Calculated properties

Q: What does MACE-MPA-0 (machine-learned potential) give for orthorhombic TaVN₂ (Imm2, #44) (remark: without LO-TO splitting)?
A: The top optical phonon is 471 cm-1.

Task: estimate the DFT (LDA) result for hexagonal Ti₂CGe (P6₃/mmc, #194) (with the lattice vectors of Ti₂CSn).
Answer: density of states within about 0.2 eV of the Fermi level 0.502 states/eV per atom

Task: estimate the DFT-PBE result for monoclinic AgBiO₂ (C2/c, #15) (with the lattice vectors of NaBiO₂).
Answer: lowest optical phonon at the zone centre (negative if imaginary) 51.90 cm⁻¹

Task: estimate the rev-vdW-DF2 result for C15 ZrZn₂ (Fd3̄m, #227).
Answer: volume 16 Å³/atom
Experimentally, it has a volume of 16.86 Å³/atom (diffraction).

Task: estimate the PET-MAD-S 1.6+D3(BJ) (machine-learned potential) result for monoclinic SiO₂ (C2/c, #15) (uniaxial [001] strain of +1.5%).
Answer: volume 14 Å³/atom
Experimentally, unstrained SiO2 (C2/c) has a volume of 17.22 Å³/atom (diffraction).

Task: estimate the DFT-PBE result for Ga2PSb (R3m).
Answer: lowest optical phonon at the zone centre (negative if imaginary) 56.93 cm⁻¹

Q: What does PBE+D3(BJ) give for trigonal HfZrS₂Se₂ (P3̄m1, #164) (+2% (0001) biaxial strain)?
A: The lattice constant a is 3.741 Å, the lattice constant c is 11.72 Å, the density is 5.752 g/cm³, the mean distance to the nearest neighbour is 2.626 Å, the shortest distance from S to its first shell of neighbours is 2.567 Å and the longest distance from S to its first shell of neighbours is 2.567 Å.

Q: What does MACE-MPA-0 (machine-learned potential) give for Hf3Si3N8 (C2)?
A: The lowest optical phonon at the zone centre (negative if imaginary) is 79.57 cm⁻¹.

Task: estimate the TPSS result for rhombohedral HfMoCN (R3m, #160).
Answer: density of states within about 0.2 eV of the Fermi level 0.390 states/eV per atom and mean Fermi velocity 5.107 10⁵ m/s

Task: estimate the GW (G0W0 from PBEsol) result for cubic InF₃ (Pm3̄m, #221).
Answer: calculated band gap 7.1 eV
In the lab, InF3 (R-3c) shows a band gap of 8.2 eV.

Q: What does rev-vdW-DF2 give for ScAlN2 (R-3m) (+1% biaxial strain in the (10-10) plane) (remark: doubtful)?
A: The mean electron mass is 0.37 m_e.

Q: What does DFT (LDA) give for body-centered tetragonal ZnO?
A: The volume is 12 Å³/atom.
In experiments on ZnO (P63mc), the volume is 11.90 Å³/atom (293 K, diffraction).

Q: What does DFT-PBE give for cubic LiPtCd₂ (Fm3̄m, #225)?
A: The density of states within about 0.2 eV of the Fermi level is 0.316 states/eV per atom and the mean Fermi velocity is 10.55 10⁵ m/s.

Task: estimate the DFT-PBE result for tetragonal ScHf₄N₅ (I4/m, #87) (uniaxial [110] strain of -1%).
Answer: volume 12 Å³/atom

Q: What does DFT-PBE give for MnP-type FeAs (Pnma, #62) (-2.4% (010) biaxial strain) (remark: doubtful)?
A: The density of states within about 0.2 eV of the Fermi level is 0.487 states/eV per atom and the energy relative to the unstrained cell is 13.88 meV/atom.

Q: What does PBE+D3(BJ) give for monoclinic Mo₄S₃Se₂Te₃ (Pm, #6) (+1% (001) biaxial strain) (remark: doubtful)?
A: The mean electron mass is 0.58 m_e.

Q: What does PBE+D3(BJ) give for orthorhombic In₃AlNSb₃ (Pmm2, #25) (+0.5% (001) biaxial strain)?
A: The volume is 28 Å³/atom.

Task: estimate the PBE+D3(BJ) result for hexagonal MoReS₄ (P6̄m2, #187) (4 GPa).
Answer: density of states within about 0.2 eV of the Fermi level 0.491 states/eV per atom

Task: estimate the revPBE result for tetragonal IrCo₂CuAl₂ (P4̄m2, #115) (remark: not the ground state).
Answer: spin polarisation near the Fermi level -61.99 % and largest spin moment on one atom 1.670 μB

Q: What does PBE0 give for trigonal ZrTiSi₂O₈ (P321, #150) (0% unlike-species pairs, P321 ordering) (remark: doubtful: it includes the strain energy of another functional's geometry)?
A: The energy relative to the P3 order is 5.457 meV/atom.

Q: What does RPBE+D3 give for cubic NaBaIn₃P₄ (P4̄3m, #215)?
A: The volume is 30 Å³/atom.

Q: What does PBE+U give for orthorhombic TlCdVO₄ (Cmcm, #63)?
A: The lattice constant a is 5.969 Å, the lattice constant b is 9.836 Å and the lattice constant c is 7.648 Å.

Q: What does DFT (LDA) give for hexagonal Ni₂Ge (P6₃/mmc, #194) (5 GPa)?
A: The density of states within about 0.2 eV of the Fermi level is 0.619 states/eV per atom.

Task: estimate the TPSS result for trigonal LiNiSSe (P3m1, #156).
Answer: density of states within about 0.4 eV of the Fermi level 0.595 states/eV per atom

Q: What does SevenNet-l3i5 (machine-learned potential) give for monoclinic Ge₉Sn₂Si (Cm, #8) (uniaxial [001] strain of -0.75%)?
A: The energy relative to the unstrained cell is 0.270 meV/atom and the uniaxial stress, positive in tension is -0.463 GPa.

Task: estimate the DFT-PBE result for orthorhombic ordered Cd₀.₂₅Zn₀.₇₅O (Amm2, #38).
Answer: lowest optical phonon at the zone centre (negative if imaginary) 46.17 cm⁻¹

Q: What does DFT-PBE give for trigonal Ga₂AlBAs₄ (P3m1, #156) (uniaxial [11̄00] strain of -4.5%)?
A: The energy relative to the unstrained cell is 15.50 meV/atom and the uniaxial stress, positive in tension is -5.280 GPa.

Task: estimate the DFT-PBEsol result for bcc Fe (Im3̄m, #229).
Answer: elastic constant C12 166.9 GPa, elastic constant C44 127.2 GPa, largest spin moment on one atom 2.152 μB, Poisson's ratio (Hill average) 0.297, longitudinal speed of sound in a polycrystal 6.420 km/s and transverse speed of sound in a polycrystal 3.449 km/s
Measurements on Fe (Im-3m) find a C12 of 135.44 GPa (single crystal, 300 K), a C44 of 112 GPa (α, single crystal, 293 K, ultrasonic), an ordered moment of 2.22 μB (bcc, for Fe, polarised neutron diffraction), a Poisson's ratio of 0.28 (welded), a longitudinal speed of sound of 5.85 km/s (polycrystal, 293 K) and a transverse speed of sound of 3.178 km/s (298 K, quasi-isotropic).

Task: estimate the DFT-PBE result for tetragonal Ba₃HfSn₂O₉ (P4/mmm, #123).
Answer: volume 15 Å³/atom

Q: What does PET-OMat-S (machine-learned potential) give for cubic Fe₃Si (Fm3̄m, #225) (20 GPa)?
A: The volume is 10 Å³/atom.
Experimentally, Fe3Si (Fm-3m) at ambient pressure has a volume of 11.24 Å³/atom (diffraction).

Task: estimate the PET-MAD-S 1.6 (machine-learned potential) result for orthorhombic LiAuO (Fddd, #70) (20 GPa).
Answer: volume 11 Å³/atom

Q: What does DFT-PBE give for an isolated sheet of NbS₂ (+1.5% equibiaxial in-plane strain) (remark: without LO-TO splitting)?
A: The top optical phonon is 368 cm-1.